Task: estimate the PBE result for MnNiC₂O₆ [R3̄].
Answer: magnetic moment 0.30 μ_B/atom

Q: What does PBEsol give for PdSi [Pm-3m] (at 1.5 GPa)?
A: The cell volume per atom is 13.7 Å³ per atom.
When PdSi (Pnma) at ambient pressure is measured, the volume is 14.51 Å³/atom (diffraction).

Q: What does PBEsol give for K2NiF4-type Ca₂GeO₄ (under an applied pressure of 15 GPa)?
A: The a-axis length is 3.624 Å, the c-axis length is 11.40 Å, the density is 4.809 g/cm³, the average distance from each atom to its closest neighbor is 1.929 Å, the minimum distance from O to its nearest neighbors is 1.812 Å and the longest O–X distance (X = first-shell neighbor) is 1.874 Å.
Measurements on Ca2GeO4 (K2NiF4 type, I4/mmm) at ambient pressure find a = 3.7, c = 11.88 Å (298 K, X-ray powder diffraction) and a density of 4.42 g/cm³ (298 K, X-ray density, X-ray powder diffraction).

Q: What does GFN1-xTB (tight binding) give for C₅Si₇ [P3m1] (under an applied pressure of 4.5 GPa)?
A: The cell volume per atom is 12.5 Å³ per atom.

Task: estimate the PET-OMAD-S+D3(BJ) (machine-learned potential) result for an isolated sheet of Sn₂Si₄As₃P₃.
Answer: formation energy 0.12 eV atom⁻¹

Task: estimate the PBE result for intermetallic CoIrAl₅ [Cm].
Answer: near-Fermi-level density of states (DOS, window half-width ≈ 0.2 eV) 0.428 states/eV per atom

Q: What does PBE give for Al₃GaO₆ (aluminum gallium oxide) [R3̄]?
A: The formation energy is -2.68 eV atom⁻¹.

Q: What does MACE-MPA-0 (machine-learned potential) give for Ti₂NbTa₂C₅ (titanium niobium tantalum carbide) [R3m]?
A: The cell volume per atom is 10.8 Å³ per atom.

Task: estimate the PBE result for TlCl (thallium chloride) [Fm3̄m].
Answer: shear modulus (VRH average) 7.07 GPa, Hill-averaged Young's modulus 18.81 GPa, c11 37.41 GPa, c12 8.94 GPa and c44 4.25 GPa
When TlCl (Pm-3m) is measured, the shear modulus is 9.2 GPa and the Young's modulus is 25 GPa.

Task: estimate the PBEsol result for an isolated sheet of HfS₂ (hafnium sulfide) (ε_biax = +1.5% in plane).
Answer: directionally averaged hole effective mass (harmonic mean) 0.245 mₑ, strain energy 4.161 meV atom⁻¹ and average in-plane stress (tensile positive) 1.399 N/m

Q: What does HSE06@PBE give for BaAl₂ZrO₆ (barium aluminum zirconium oxide) [Imm2]?
A: The calculated E_gap is 5.25 eV.

Q: What does PBE give for YGa2N3 [P-3m1]?
A: The Debye characteristic temperature from elastic data is 494.3 K.

Q: What does MACE-MPA-0 (machine-learned potential) give for Cd₈S₅Se₃ [P3m1]?
A: The cell volume per atom is 27.7 Å³ per atom.

Task: estimate the PW91 result for an isolated sheet of Co₂AsI (fixed Fe₂AsI cell) (remark: doubtful).
Answer: vacuum work function 4.40 eV

Task: estimate the r2SCAN result for rhombohedral BiAlO₃.
Answer: directionally averaged hole effective mass (harmonic mean) 1.633 mₑ

Task: estimate the PBEsol result for Cu2InScO4 [P2/m] (on the lattice of Cu2InAlO4) (remark: without LO-TO splitting).
Answer: highest Γ-point phonon frequency 766 cm⁻¹

Q: What does HSE06@PBE give for zinc-blende InP [F4̄3m]?
A: The calculated E_gap is 1.33 eV.
In the lab, it shows a band gap of 1.35 eV (sphalerite, at Γ).

Task: estimate the PET-OMat-S (machine-learned potential) result for AgNbO₃ (silver niobium oxide) [Pm3̄m].
Answer: lowest zone-center optical phonon frequency (negative if imaginary) -196.6 cm⁻¹

Q: What does rigid-ion Morse (force field) give for Mg3ZnO4 [Cmmm] (-1% biaxial strain in the (001) plane)?
A: The strain energy is 2.095 meV atom⁻¹ and the mean in-plane stress (negative in compression) is -3.616 GPa.

Q: What does PBEsol give for Zn₂SnSiO₆ [P2₁/c]?
A: The formation energy is -1.88 eV atom⁻¹.

Q: What does r2SCAN give for Mg₂BiSb₃O₁₂ [Cmm2]?
A: The Debye characteristic temperature from elastic data is 563.9 K.

Task: estimate the PBE+D3 result for LiAuO (lithium gold oxide) [I4/mmm].
Answer: c13 44.89 GPa, c33 117.2 GPa, c44 11.03 GPa, Voigt-Reuss-Hill Poisson ratio ν_VRH 0.363, polycrystalline P-wave velocity 3.514 km/s and transverse sound velocity vt of the polycrystalline aggregate 1.628 km/s

Task: estimate the LDA result for GaAl2P3 [P3m1] (-0.8% biaxial strain in the (0001) plane).
Answer: static dielectric constant 11.1

Q: What does PBE give for Si₂GeO₆ [C222] (biaxially strained by +1.5% in the (100) plane)?
A: The strain energy is 3.322 meV atom⁻¹ and the mean in-plane stress (negative in compression) is 2.384 GPa.

Task: estimate the PBE result for CuInTe₂ (copper indium telluride) [C2/m] (biaxially strained by +1% in the (100) plane).
Answer: near-Fermi-level density of states (DOS, window half-width ≈ 0.2 eV) 0.659 states/eV per atom, avg. Fermi velocity vF 5.652 10⁵ m/s, strain energy 0.952 meV atom⁻¹ and mean in-plane stress (negative in compression) 0.740 GPa

Task: estimate the r²SCAN+rVV10 result for an isolated sheet of HfVSe₂Te₂ (remark: doubtful).
Answer: vacuum work function 5.50 eV

Q: What does PET-MAD-S 1.6 (machine-learned potential) give for CdZn₆Se₃Te₄ [R3m]?
A: The cell volume per atom is 26.8 Å³ per atom.

Q: What does PBE give for marcasite-type OsP₂ [Pnnm] (remark: doubtful)?
A: The average high-frequency dielectric constant is 18.19 and the direction-averaged n(0) is 4.265.

Q: What does PBEsol give for K2S2O4ClF [Pm] (-3% uniaxial strain along [100])?
A: The a-axis length is 4.807 Å, the unit cell dimension b is 5.598 Å, the c-axis length is 7.706 Å, the density is 2.176 g/cm³, the average distance from each atom to its closest neighbor is 1.887 Å and the minimum distance from Cl to its nearest neighbors is 2.510 Å.

Task: estimate the WC result for Al₂NP [P4̄m2].
Answer: average electron effective mass 0.33 mₑ

Q: What does CHGNet 0.3.0 (machine-learned potential) give for Ba₂NF [P3̄m1]?
A: The cell volume per atom is 23.8 Å³ per atom.

Q: What does RPBE give for an isolated sheet of Mo₂S₂SeTe (remark: doubtful)?
A: The EA is 3.40 eV.